Calculated properties

## CuPt-ordered In0.5Ga0.5As (No. 160)
PBEsol results
volume: 26.0 Å³/atom

## ZrPt3S4Se4 (P2/m)
r²SCAN results
theoretical smallest direct gap: 0.663 eV

## Hf2Ti3N5 (R-3m), +1% biaxial strain in the (0001) plane
PBEsol results
density of states within about 0.2 eV of the Fermi level: 0.404 states/eV per atom

## trigonal Cd5HgS2Se4 (No. 156)
PBE+D3 results
formation energy: -0.60 eV/atom

## rocksalt CsCl (No. 225), -1% uniaxial strain along [110]
HSE06 results
theoretical smallest direct gap: 6.332 eV
experiment: unstrained CsCl (CsCl type, Pm-3m): band gap 8.3 eV (mostly low-temperature values)

## NaCl-type AgCl
PET-OMat-S (machine-learned potential) results
bulk modulus: 42 GPa
experiment: bulk modulus 44 GPa

## cubic ordered W3Ga0.5Al0.5 (No. 200), +1.2% uniaxial strain along [110]
PBEsol results
density: 16.30 g/cm³
mean distance to the nearest neighbour: 2.549 Å
shortest distance from Ga to its first shell of neighbours: 2.763 Å
longest distance from Ga to its first shell of neighbours: 2.796 Å
mean transverse strain: -0.344 %

## GaSb, +1% uniaxial strain along [110]
MACE-MPA-0 (machine-learned potential) results
volume: 30.0 Å³/atom